Ca2MgMn2O8·2H2O (space group P-1) | r²SCAN+U shifted to the HSE06 gap | onset of direct absorption at 1 per μm 3.76 eV | calculated onset above band gap 0.12 eV | onset of direct absorption at 10 per μm 3.82 eV | direct absorption at 589 nm 0.00 per μm | efficiency of an ideal solar cell 0.5 μm thick by direct absorption 0.4 %
SrHfZrIr₂ (space group I-4m2) | r2SCAN meta-GGA | calculated band gap 0.00 eV
K2BaCdP2 (space group Pmc21) | r²SCAN+rVV10 shifted to the HSE06 gap | calculated onset above band gap 0.16 eV | onset of direct absorption at 10 per μm 2.35 eV | direct absorption at 589 nm 7.1 per μm | efficiency of an ideal solar cell 0.5 μm thick by direct absorption 27.7 %
C₂₄H₂₀BNa (space group I-42m) | r²SCAN+rVV10 | volume 9.9 Å³/atom; vs experimental value: volume = 10.65 Å³/atom (295 K, diffraction)